First-principles data

| compound | symmetry | functional | volume [A^3/atom] | experiment |
|---|---|---|---|---|
| K₂LiBAs₂ | Immm | r²SCAN+rVV10 | 27.3 | - |
| Cu₂NbCl₇ | P1 | r²SCAN+D4 | 22.9 | - |
| CsLaNb₂O₇ | Pmc2₁ | r2SCAN meta-GGA | 15.6 | CsLaNb2O7 (P4/mmm): volume = 15.49 Å³/atom (296 K, diffraction) |
| ordered PtGa₀.₇₅Al₀.₂₅ | R3 | r2SCAN meta-GGA | 14.8 | - |